Task: estimate the r2SCAN meta-GGA result for Ni8CuAg [P4/m].
Answer: volume 11.3 Å³/atom

Task: estimate the MACE-MPA-0 (machine-learned potential) result for In6S7 (hexaindium heptasulfide) [P2_1/m] (-0.75% (001) biaxial strain).
Answer: volume 23.9 Å³/atom
When unstrained In6S7 (P21/m) is measured, the volume is 22.86 Å³/atom (diffraction).

Q: What does PET-OMAD-S (machine-learned potential) give for HfWCSi [R3m] (under 5 GPa) (remark: doubtful: it relaxed to a cell whose proportions differ from the given one's by over 8%)?
A: The volume is 13.6 Å³/atom.

Q: What does r2SCAN meta-GGA give for Sc2NbVO8 [I-4m2]?
A: The volume is 12.4 Å³/atom.